{"formula": "TlF", "sg": "Fm-3m", "xc": "DFT-r2SCAN", "r2SCAN electronic dielectric constant": 4.39}
{"formula": "C2Se2Cl4", "sg": "C2/m", "xc": "r2SCAN+D4", "formation energy per atom [eV/atom]": 0.1}
{"formula": "Mg2Sc", "sg": "I4/mmm", "xc": "linear response in PBEsol", "EPC constant λ": 0.29}
{"formula": "Ni2InSb", "sg": "P-6m2", "xc": "DFT-r2SCAN", "formation energy per atom [eV/atom]": -0.2}
{"formula": "cubic PbBaO3", "xc": "r2SCAN+rVV10", "magnetic moment [μ_B/atom]": 0.0}
{"formula": "CuYTe2", "sg": "P6_3mc", "xc": "DFT-HSE06", "formation energy per atom [eV/atom]": -1.1}
{"formula": "KRbTeSe2", "sg": "Cm", "xc": "DFT-r2SCAN", "cell volume per atom [Å^3/atom]": 34}
{"formula": "Ga2PSCl", "sg": "Pmn2_1", "xc": "r2SCAN+D4", "DOS effective mass of electrons mde [mₑ]": 0.94, "minimum CB to CB+1 separation ΔE_min around the CBM [eV]": 0.00, "lightest principal electron mass [mₑ]": 0.20, "largest principal value of the conduction-band effective mass tensor [mₑ]": 3.15, "splitting between the lowest and next conduction bands at the conduction band minimum [eV]": 0.05, "valence-band DOS effective mass [mₑ]": 1.15}
{"formula": "ZrLi2Cs2Te4", "sg": "C2/m", "xc": "DFT-r2SCAN", "ε∞": 6.93, "frequency of the lowest-lying optical mode [cm-1]": 44, "highest Γ-point phonon frequency including LO–TO splitting [cm-1]": 354, "refractive index for light polarised along the slowest principal axis": 2.96, "largest principal Born effective charge of Zr [e]": 8.57}
{"formula": "RhBaH2", "sg": "P3_121", "xc": "r2SCAN+rVV10", "ρ [g/cm3]": 6.86, "energy relative to competing phases [meV per atom]": 134, "atomization energy per atom [eV/atom]": 3.60, "density of states at the Fermi level [per eV per atom]": 0.35}
{"formula": "Ti2O3(OH)2·2H2O", "sg": "C2/m", "xc": "r2SCAN+rVV10", "cell volume per atom [Å^3/atom]": 9}
{"formula": "tellurobismuthite (Bi2Te3)", "xc": "r2SCAN+rVV10", "remark": "without LO-TO splitting", "highest optical phonon frequency at Γ [cm-1]": 146, "experiment": "highest zone-centre phonon 138.7 cm⁻¹ (rhombohedral tetradymite-type, single crystal, 15 K, polarized Raman)"}